Computed values

When the PdTe$_2$ (0001)/Bi$_4$Ge$_3$O$_{12}$ (110) contact is calculated with r2SCAN+rVV10 with HSE06 band edges (remark: this method failed a lab check: a barrier's change between two metals on one substrate), the electron barrier is 1.53 eV. When CaNiN (space group P4/mmm, no. 123) is calculated with r²SCAN, the mean Bader charge (Ca) is 1.44 e, the mean Bader charge (Ni) is 0.06 e and the mean Bader charge (N) is -1.50 e. When Sm on Ba's site in Ba3MgSb2O9 (space group P63/mmc) (site 2b at 0 0 0.25, in the growth that favours it most) is calculated with r2SCAN with HSE06 band edges, the formation energy with Fermi level in mid gap is 1.09 eV. We ran r2SCAN+rVV10 on Cs$_2$Ag$_2$HgCl$_6$ (space group R$\bar{3}$m, no. 166) and found that its field gradient Vzz (Hg) is -3.28 ×10²¹ V/m², its field gradient's asymmetry (Hg) is 0.00, its quadrupole coupling size (Hg) is 30.7 MHz and its highest NQR line (Hg) is 15.3 MHz. When the Mössbauer hyperfine parameters of 197Au in AcAu$_2$In$_2$ (space group I4/mmm, no. 139) is calculated with r²SCAN, the quadrupole splitting (Au) is -1.30 mm/s, the field gradient Vzz (Au) is -12.2 ×10²¹ V/m² and the field gradient's asymmetry (Au) is 0.00. When La$_4$As$_2$O$_4$S$_5$ (space group P1, no. 1) is calculated with r2SCAN+SOC, the undoped carriers of each sign (900 K) is 2e+15 per cm³. We ran r²SCAN on PaCo$_2$Ir (space group P4/mmm, no. 123) and found that its field gradient Vzz (Ir) is -21.0 ×10²¹ V/m² and its field gradient's asymmetry (Ir) is 0.00. When F$_\text{S}$ in Cu$_6$Hg$_3$As$_4$S$_{12}$ (space group R3, no. 146) (at (0.11, 0.34, 0.72) on the 9b Wyckoff position) is calculated with HSE, the transition level above valence band (+1/-1) is 0.45 eV and the transition level below conduction band (+1/-1) is 0.79 eV. We ran HSE06+SOC on holes in LaTe3 (space group Cmcm) and found that its Seebeck coefficient at 900 K (doping 1e+18 per cm³) is -1 μV/K, its Seebeck coefficient at 900 K (doping 1e+19 per cm³) is -1 μV/K, its Seebeck coefficient at 900 K (doping 1e+20 per cm³) is -1 μV/K and its Seebeck coefficient at 900 K (doping 1e+21 per cm³) is -1 μV/K. We ran HSE on K$_2$AmO$_3$ (space group C2/m, no. 12) and found that its computed band gap is 2.20 eV. We ran HSE06+SOC on free holes in AgCuIn$_2$Se$_4$ (space group I$\bar{4}$, no. 82) and found that its Seebeck coefficient at 300 K (doping 1e+18 per cm³) is 504 μV/K, its Seebeck coefficient at 300 K (doping 1e+19 per cm³) is 309 μV/K, its Seebeck coefficient at 300 K (doping 1e+20 per cm³) is 138 μV/K and its Seebeck coefficient at 300 K (doping 1e+21 per cm³) is 56 μV/K. We ran r2SCAN shifted to the HSE06 gap on CuRuO(AsO$_4$) (space group P$\bar{1}$, no. 2) and found that its computed onset above band gap is 0.20 eV, its onset of direct absorption at 10 per μm is 1.68 eV, its direct absorption at 589 nm is 37 per μm and its efficiency of an ideal solar cell 0.5 μm thick by direct absorption is 25.8 %. When V$_\text{Se}$ in Bi$_2$Ge$_2$Se$_5$ (space group P$\bar{3}$m1, no. 164) (Wyckoff position 2d (1/3, 2/3, 0.41)) is calculated with HSE (remark: further charges may be stable; By its imaginary polar vibration the perfect crystal would distort at 0 K, and these numbers are for the undistorted form), the transition level above valence band (+2/0) is 0.65 eV and the transition level below conduction band (+2/0) is 0.14 eV. Experiment gives BiCuW2O8 (P-1) a smallest direct gap of 1.97 eV (triclinic, powder, steady-state photoluminescence). When BiCuW$_2$O$_8$ (space group P$\bar{1}$, no. 2) is calculated with GW (G0W0 from r2SCAN), the computed band gap is 2.39 eV. When W$_\text{Sb}$ in rosiaite-type CaSb$_2$O$_6$ is calculated with r2SCAN with HSE06 band edges, the transition level below conduction band (+1/0) is 0.94 eV. When Ta2Fe3Al (space group P63/mmc) is calculated with r2SCAN+SOC, the magnetic anisotropy constant is 5.84 MJ/m³ and the magnetic anisotropy energy is 1.0 meV per magnetic atom. When BaAu$_2$Si$_2$ (space group Fddd, no. 70) is calculated with r²SCAN, the field gradient Vzz (Au) is 37.3 ×10²¹ V/m² and the field gradient's asymmetry (Au) is 0.49. We ran HSE on hexagonal CuS and found that its magnetic moment is 0.00 μB/atom. We ran r2SCAN+SOC on Mn2Ru3Al (space group Cmmm) and found that its orbital moments (spins along c, Mn) is 0.027 μB and its orbital moments (spins along a, Mn) is 0.026 μB. We ran HSE06+SOC on free holes in La$_2$CoAlO$_6$ (space group R$\bar{3}$, no. 148) and found that its Seebeck coefficient at 900 K (doping 1e+18 per cm³) is 899 μV/K, its Seebeck coefficient at 900 K (doping 1e+19 per cm³) is 700 μV/K, its Seebeck coefficient at 900 K (doping 1e+20 per cm³) is 502 μV/K and its Seebeck coefficient at 900 K (doping 1e+21 per cm³) is 304 μV/K. When the 197Au Mössbauer spectrum of NaAuTe (space group P63/mmc) is calculated with r2SCAN+rVV10, the quadrupole splitting (Au) is 3.49 mm/s, the field gradient Vzz (Au) is 32.9 ×10²¹ V/m² and the field gradient's asymmetry (Au) is 0.00. We ran r²SCAN on Mg$_2$La/Si (111) and found that its interface energy is -0.24 J/m². When Ba$_3$Pt (space group Cmmm, no. 65) is calculated with r2SCAN+rVV10, the magnetic moment is 0.00 μB/atom. When GeTe (R3m) is measured, the bulk modulus is 36.7 GPa (resonant ultrasound spectroscopy at room temperature). We ran LDA on α-GeTe (space group R3m, no. 160) and found that its bulk modulus is 47 GPa. When Cl$_\text{O}$ in Ba$_2$WO$_3$F$_4$ (space group Cc, no. 9) (4a position with (x, y, z) = (0.06, 0.41, 0.18)) is calculated with r2SCAN with HSE06 band edges, the transition level below conduction band (0/-1) is 0.27 eV. We ran HSE on Yb$_2$SnTaO$_6$ (space group C2/m, no. 12) and found that its sizes of the largest moments within atomic spheres (Yb) is 0.76 μB. As measured, ScNiSb (F-43m) has a band gap of 0.38 eV (Arrhenius fit of resistivity). We ran GW (G0W0 from r2SCAN) on half-Heusler ScNiSb (space group F$\bar{4}$3m, no. 216) and found that its computed least direct gap is 1.45 eV, its computed band gap with spin-orbit coupling is 0.43 eV and its computed least direct gap with spin-orbit coupling is 1.42 eV. When V$_2$Te$_3$ (space group P$\bar{1}$, no. 2) is calculated with r²SCAN, the elastic constant (C46) is 2.9 GPa. We ran r²SCAN on La$_3$Te$_4$/InAlAs$_2$ (001) and found that its interface energy is 0.04 J/m². We ran r2SCAN+rVV10 shifted to the HSE06 gap on C$_7$H$_8$Br$_2$ (space group P$\bar{1}$, no. 2) and found that its Abbe number is 5.5. When SrCoIrAs2 (space group I-4m2) is calculated with r²SCAN, the field gradient Vzz (Co) is 0.78 ×10²¹ V/m². We ran r2SCAN+rVV10 on AuNpI$_5$ (space group C2/c, no. 15) and found that its field gradient Vzz (Au) is 31.0 ×10²¹ V/m², its field gradient's asymmetry (Au) is 0.55, its quadrupole coupling size (Au) is 410 MHz and its highest NQR line (Au) is 215 MHz.